First-principles data

We ran SevenNet-0 (machine-learned potential) on AgAuBaF6 [C2] (remark: without LO-TO splitting) and found that its ω_max(Γ) is 539 cm-1.
We ran PBEsol on BeHgS4Zn2 [R3m] and found that its elastic stiffness coefficient c13 is 50.32 GPa, its elastic stiffness coefficient c33 is 157.5 GPa, its elastic stiffness coefficient c44 is 27.15 GPa, its Poisson's ratio (Hill) is 0.322, its polycrystalline P-wave velocity is 4.776 km s⁻¹ and its speed of sound (shear waves, polycrystal) is 2.446 km s⁻¹.
We ran PBEsol on Ag2AuHf [I4/mmm] and found that its near-Fermi-level density of states (DOS, window half-width ≈ 0.2 eV) is 0.523 states/eV per atom, its mean Fermi speed is 4.696 10⁵ m/s, its Voigt–Reuss–Hill shear modulus is 44.48 GPa, its E_VRH is 121.3 GPa, its elastic stiffness coefficient c11 is 186.7 GPa and its elastic stiffness coefficient c12 is 142.9 GPa.
We ran HSE06 on AlCTaZr [P-6m2] and found that its computed electronic band gap is 0.00 eV.
When Si4TiW5 [P4/mmm] is calculated with MACE-MPA-0 (machine-learned potential), the E_form is -0.01 eV/atom.
When LaP2RhRu [I-4m2] is calculated with SevenNet-l3i5 (machine-learned potential), the incompressibility is 98 GPa.
When InNb2S8Sc [P2] is calculated with r²SCAN+D3(BJ)-ATM, the atomic volume is 21.3 Å³ per atom.
When Hf2RhAu [P4/mmm] is calculated with HSE06 (remark: doubtful: it includes the strain energy of another functional's geometry), the E_form is -0.68 eV/atom.
We ran PBEsol on WC-type niobium nitride and found that its near-Fermi-level density of states (DOS, window half-width ≈ 0.2 eV) is 0.125 states/eV per atom, its Voigt–Reuss–Hill shear modulus is 228.9 GPa, its E_VRH is 560.5 GPa, its elastic stiffness coefficient c11 is 605.4 GPa, its elastic stiffness coefficient c12 is 221.3 GPa and its elastic stiffness coefficient c13 is 148.5 GPa. As measured, NbN (hexagonal epsilon-NbN, P63/mmc) has a shear modulus of 200.5 GPa (ceramic, 300 K, ultrasonic interferometry). As measured, NbN (hexagonal) has a Young's modulus of 480 GPa.
We ran HSE06 on CrFeV4 [P4/mmm] and found that its E_form is 0.18 eV/atom.
We ran TM on CrLa2MoO8 [C2] and found that its max. atomic spin moment ms is 1.669 μ_B.
We ran vdW-DF3-opt1 on ordered Rb2Se0.5Te0.5 [R-3m] ((11-20) plane strained biaxially by -3.6%) and found that its computed smallest direct gap is 1.862 eV.
We ran PBEsol on SSe2Zn3 [Cmc2_1] and found that its E_form is -0.72 eV/atom.
We ran SOGGA on ordered In0.75Ga0.25P0.25Sb0.75 [Pm] (shear strain of +1.5% between the [001] and [010] directions) (remark: without LO-TO splitting) and found that its ω_max(Γ) is 289 cm-1.
When Ag4In3La2Zn [Amm2] (shear strain of +2.25% between the [100] and [010] directions) is calculated with PBEsol, the E_strained − E_unstrained is 0.995 meV atom⁻¹ and the shear stress is 0.638 GPa.
We ran PET-OMAD-S (machine-learned potential) on Mg3BN3 [P4/mmm] and found that its lowest zone-centre optic mode frequency (negative when imaginary) is 161.5 cm-1.
When Ca5TeSe4 [Immm] is calculated with r2SCAN, the lowest zone-centre optic mode frequency (negative when imaginary) is 70.00 cm-1, the average high-frequency dielectric constant is 5.267 and the directionally averaged long-wavelength refractive index is 2.295.
We ran PET-OMAD-S (machine-learned potential) on AgO2Sc [P6_3/mmc] (at 16 GPa) and found that its lowest zone-centre optic mode frequency (negative when imaginary) is -40.89 cm-1.
When MgSe5Sn4 [R-3m] ((0001) plane strained biaxially by +1%) is calculated with SCAN+rVV10, the atomic volume is 26.0 Å³ per atom.
When CuNiRhSc [F-43m] is calculated with PET-OMat-S (machine-learned potential), the E_form is -0.39 eV/atom.
When AsGa6NP4 [P3m1] is calculated with HSE06 (remark: doubtful: the gap is so narrow that the bands may be inverted), the me* is 0.10 m0.
We ran PBEsol on AgInTe2 [P-4m2] and found that its lowest zone-centre optic mode frequency (negative when imaginary) is 30.95 cm-1, its isotropic average of the lattice thermal conductivity tensor at room temperature is 3.000 W/(m K) and its Tr(κL)/3 at room temperature with zero isotopic mass variance is 3.016 W/(m K). In the lab, AgInTe2 (chalcopyrite, I-42d) shows a thermal conductivity of 0.015 W/(cm K).
When InNi6Ta [P-6m2] is calculated with r2SCAN, the near-Fermi-level density of states (DOS, window half-width ≈ 0.2 eV) is 0.417 states/eV per atom.
We ran HSE06 on Ti2Se [P4/nmm] (on the lattice of Zr2Se) and found that its computed electronic band gap is 0.00 eV.
When Ac2YTl3Te6 [C2/m] is calculated with HSE06, the computed electronic band gap is 1.62 eV.
We ran BEEF-vdW on BiIZn [Cmcm] and found that its atomic volume is 40.5 Å³ per atom.
When F6MnNbRb2 [Fm-3m] is calculated with PBEsol+SOC (remark: doubtful: a reported test of magnetic order or of stability may not show what is said of it), the magnetization M is 0.20 Bohr magnetons per atom.
When MoSeTe [P-3m1] is calculated with rev-vdW-DF2 (remark: without LO-TO splitting), the ω_max(Γ) is 281 cm-1.
When Au2In2SbSn [R3m] is calculated with r2SCAN, the (ρλ)_c is 16.28 10⁻¹⁶ Ω m².
When CuPt4 [I4/mmm] is calculated with HSE06 (remark: without LO-TO splitting), the ω_max(Γ) is 220 cm-1.
We ran HSEsol on Ga2O3 (gallium(III) oxide) [P6_3/mmc] (remark: doubtful: it includes the strain energy of another functional's geometry) and found that its energy relative to the C2/m phase is 81.82 meV atom⁻¹.
We ran optB88-vdW on Cl6Cs2LiRh [P-3m1] (remark: without LO-TO splitting) and found that its ω_max(Γ) is 350 cm-1.